## Au2InGa2 in P63/mmc
DFT-r2SCAN results
V/N: 20.2 Å³/atom

## TlI in P63/mmc, temperature: 300
self-consistent phonons (a learned potential corrected by PBEsol, on DFT's structure as the potential relaxed it when warm) results
lowest static phonon frequency in the supercell at 300 K from SCPH with a PBEsol-corrected machine-learning potential: 10 cm⁻¹
static-limit frequency of the softest cell-doubling zone-boundary mode at 300 K from SCPH with a PBEsol-corrected interatomic potential: 12 cm⁻¹
static frequency of the lowest zone-center optical phonon at 300 K (SCPH, PBEsol-corrected potential): 21 cm⁻¹
anharmonicity metric σA (SCPH, T = 300 K, relaxed with an MLFF corrected to the PBEsol level): 0.47
average atomic volume at 300 K calculated within SCPH on a PBEsol-corrected potential: 42.09 Å³/atom
vibrational Helmholtz free energy F_vib at T = 300 K from SCPH calculations with a PBEsol-corrected interatomic potential: -122.0 meV/atom
experiment: TlI (Pm-3m): volume = 36.99 Å³/atom (diffraction)